Calculated properties

Hf1 O8 Ti1 Zr2 (Pm), neutral H in an interstitial position, supercell size: 24 atoms
functional: DFT (PBEsol)
remark: doubtful
calculated widest gap near the Fermi level: 1.036 eV

Mo2 Ta1 W5 (Pm)
functional: r2SCAN meta-GGA
lattice constant a: 2.759 Å
lattice constant b: 4.487 Å
lattice constant c: 10.41 Å

S4 Sn1 Ti1 (P2/m), Bi incorporated on the Ti sublattice, substitution level 1/4
functional: MACE-MPA-0 (machine-learned potential)
remark: doubtful: it includes the strain energy of another functional's geometry
substitution energy: 3.59 eV

InGaS3 (R3c)
functional: DFT (PBE)
lattice constant a: 6.444 Å
lattice constant c: 17.30 Å
density: 4.496 g/cm³
mean distance to the nearest neighbour: 2.455 Å
mean distance from Ga to its 6 nearest neighbours: 2.527 Å

α-MoO$_3$ (Pnma)
functional: r2SCAN+rVV10
calculated band gap: 2.04 eV
expt.: band gap 2.8 eV (powder, diffuse reflectance)

Au1 Hf2, film, in (001) orientation,, about 12 Å thick, with zirconium in place of the outermost hafnium
functional: DFT (PBE)
density of states within about 0.2 eV of the Fermi level: 1.133 states/eV per atom

Cl1 In1(0 0 1) slab (Cmcm), 13.4 Å thick
functional: DFT (PBEsol)
calculated smallest direct gap: 1.537 eV

WMoO6 (Pmn21), sheet, 2 layers
functional: HSE06@PBE
calculated band gap: 2.89 eV